formula; symmetry; case; measured; method; remark; result
HfPtSn; F-43m; -; -; PET-OMATPES (a learned potential that was trained on r2SCAN), at its own relaxed structure and not DFT's; -; formation enthalpy -1.10 eV per atom
rock-salt AgBr; Fm-3m; -; shear modulus 8.7 GPa (treated as isotropic solid), Young's modulus 25.3 GPa, Poisson's ratio 0.397 (NaCl type, polycrystal, Voigt average from single-crystal elastic constants), C11 56.3 GPa (rock-salt, single crystal, 300 K), C12 32.8 GPa (rock salt, single crystal); DFT (r2SCAN); -; "aggregate shear modulus 10.1 GPa; isotropic Young's modulus 28.2 GPa; ν_iso 0.396; elastic modulus C11 66.3 GPa; elastic modulus C12 35.0 GPa; elastic modulus C13 35.0 GPa"
orthorhombic N5Ta3; -; -; -; hybrid DFT (HSE06); the highest polar mode's; zone-center transverse-optic mode frequency ω_TO 868 cm⁻¹
monoclinic CaO5Te2; #14; on the r2SCAN+rVV10 structure; -; DFT (r2SCAN); of the electrons alone, at long wavelengths; "RI 1.91; birefringence Δn 0.163"
cubic Laves phase PrPt2; -; -; -; optB86b-vdW; -; formation enthalpy -1.05 eV per atom
KCN; Pmmn; -; KCN (Fm-3m): formation enthalpy -113 kJ/mol (298 K); PET-OMATPES (a learned potential that was trained on r2SCAN), at its own relaxed structure and not DFT's; -; formation enthalpy -0.39 eV per atom
cubic B6Si; -; -; volume 10.06 Å³/atom (diffraction); r2SCANh; -; average volume per atom 10.0 Å3/atom
L12 ErPt3; -; -; a = 4.05 Å (ordered Cu3Au type); AM05; -; lattice parameter a 4.030 Å
α-AlC2Ti3; -; -; -; OFR2; -; formation enthalpy -0.90 eV per atom
sulvanite-type Cu3NbS4; -; -; -; HSEsol; -; calculated energy band gap 2.65 eV
BIBO (B3BiO6); -; -; volume 11.13 Å³/atom (diffraction); HSEsol; -; average volume per atom 11.3 Å3/atom
zinc-blende ClCu; -; on the r2SCAN structure; band gap 3.4 eV (direct); r2SCAN0; -; calculated minimum direct band gap 3.38 eV